DFT results

crystal	symmetry	system	method	remark	result	experiment
orthorhombic Ba$_5$P$_4$ (barium phosphide)	Cmce	-	DSH	-	theoretical largest energy gap near the Fermi level 1.720 eV; theoretical HOMO-LUMO gap 1.720 eV	-
monoclinic HgCd$_4$SeTe$_4$	Cm	neutral Te vacancy defect (v$_\text{Te}$) (next to 4 Cd), 30 atoms/cell	HSE06	-	theoretical largest energy gap near the Fermi level 1.504 eV; theoretical HOMO-LUMO gap 1.504 eV	-
layered lithium niobite	-	-	RS-DDH	-	theoretical largest energy gap near the Fermi level 2.406 eV; theoretical HOMO-LUMO gap 2.373 eV	-
hexagonal IrBa$_3$C$_3$N$_3$	P6$_3$/m	Ir-site Pd (Pd$_\text{Ir}$), 1/4 substitution	HSE06	-	theoretical largest energy gap near the Fermi level 0.758 eV; theoretical HOMO-LUMO gap 0.000 eV	-
Sc3AlN4	Pmmm	In substituting for Sc (site 2 of 2), 1 in 12	revPBE0	-	theoretical largest energy gap near the Fermi level 2.395 eV; theoretical HOMO-LUMO gap 2.395 eV	-
triclinic CsSnGaF$_6$ (cesium tin gallium fluoride)	P1	neutral F vacancy defect (v$_\text{F}$) (site 6 of 6), 27 atoms/cell	PBEsol	-	theoretical largest energy gap near the Fermi level 2.195 eV; theoretical HOMO-LUMO gap 0.766 eV	-
CaI2	R-3m	Se substituting for I, 1 in 24	r2SCAN	-	theoretical largest energy gap near the Fermi level 3.076 eV; theoretical HOMO-LUMO gap 0.823 eV	undoped CaI2 (P-3m1): band gap 6.0 eV
In$_2$Po$_5$	-	two-dimensional crystal	HISS	-	theoretical largest energy gap near the Fermi level 1.575 eV; theoretical HOMO-LUMO gap 1.575 eV	-
tetragonal KBrF$_4$ (potassium tetrafluoridobromate(III))	I4/mcm	-	WC	-	theoretical largest energy gap near the Fermi level 3.370 eV; theoretical HOMO-LUMO gap 3.370 eV	-
rhombohedral InGa$_2$Al$_3$As$_6$ (indium gallium aluminum arsenide)	R3	As-site C (C$_\text{As}$) (site 3 of 4), 1/24 substitution	LDA	-	theoretical largest energy gap near the Fermi level 0.742 eV; theoretical HOMO-LUMO gap 0.000 eV	-
rhombohedral Ca$_4$IrO$_6$ (calcium iridium oxide)	R-3c	Ir-site Sn (Sn$_\text{Ir}$), 1/4 substitution	HSE06	-	theoretical largest energy gap near the Fermi level 2.559 eV; theoretical HOMO-LUMO gap 1.169 eV; net spin magnetic moment per cell 3 μB; largest on-site spin moment 0.696 μB	-
ilmenite-type ZnSiO3	R-3	Cu substituting for Si, 1 in 8	DD-r2SCANH	doubtful: the run may have ended in a false, metastable or unconverged electronic or spin state	theoretical largest energy gap near the Fermi level 3.058 eV; theoretical HOMO-LUMO gap 0.000 eV	-
LaCu2BiO2Te2	P4mm	Mg substituting for Bi, 1 in 4	r2SCAN+rVV10	-	theoretical largest energy gap near the Fermi level 0.671 eV; theoretical HOMO-LUMO gap 0.000 eV	-
HfTiS2Se2	P3m1	As substituting for S (site 2 of 4), 1 in 12	HSE06+D3(BJ)	-	theoretical largest energy gap near the Fermi level 0.281 eV; theoretical HOMO-LUMO gap 0.000 eV	-
delafossite copper(I) gallium oxide	-	Ga-site Na (Na$_\text{Ga}$), x_Na = 7.69%	HSE06	-	theoretical largest energy gap near the Fermi level 1.572 eV; theoretical HOMO-LUMO gap 0.059 eV; net spin magnetic moment per cell 2 μB; largest on-site spin moment 0.303 μB	undoped CuGaO2 (R-3m): band gap 2.55 eV (powder, optical absorption)
spinel ZnGa2O4	Fd-3m	As substituting for Ga, 1 in 8	PBEsol	doubtful	theoretical largest energy gap near the Fermi level 0.971 eV	-